Compound & Space group & Case & Theory & Remark & Result & expt. \\
\hline
trigonal Mg$_2$Cd$_2$Se$_3$Te & P3m1 & biaxial ε$_∥$ = +3.6%, (0001) plane & PBE & - & lattice constant a 4.564 Å; lattice constant c 13.88 Å; density 4.232 g/cm³; mean distance to the nearest neighbour 2.666 Å; shortest distance from Te to its first shell of neighbours 2.801 Å; longest distance from Te to its first shell of neighbours 2.878 Å & - \\
Mo$_2$SeS$_3$ & - & sheet, +1.6% in-plane biaxial strain & HSE06@PBE & - & theoretical band gap 1.84 eV & - \\
rock salt MgS & Fm-3m & - & PBE+D3 & without LO-TO splitting & highest zone-center phonon 238 cm-1 & highest zone-centre phonon = 240 cm⁻¹ (infrared spectroscopy) \\
HfSSe & P3m1 & +0.75% uniaxial strain along [1-100] & LDA & - & theoretical band gap 0.30 eV & - \\
tetragonal MgGeO$_2$ & P4mm & P = 1 GPa & r2SCAN+rVV10 & doubtful & hole mass (harmonic mean over directions) 1.061 m_e & - \\
orthorhombic BaTiO$_3$ & - & - & PBEsol & doubtful & hole mass (harmonic mean over directions) 1.152 m_e & - \\
orthorhombic MgZn$_2$O$_3$ & Cmc2$_1$ & - & PBEsol & - & theoretical smallest direct gap 1.477 eV & MgZn2O3 (alloy, P63mc): band gap = 3.99 eV (film, optical transmission) \\
cubic Cs$_2$YAgF$_6$ & Fm-3m & biaxial ε$_∥$ = +1.5%, (110) plane & WC & doubtful & hole mass (harmonic mean over directions) 2.250 m_e & - \\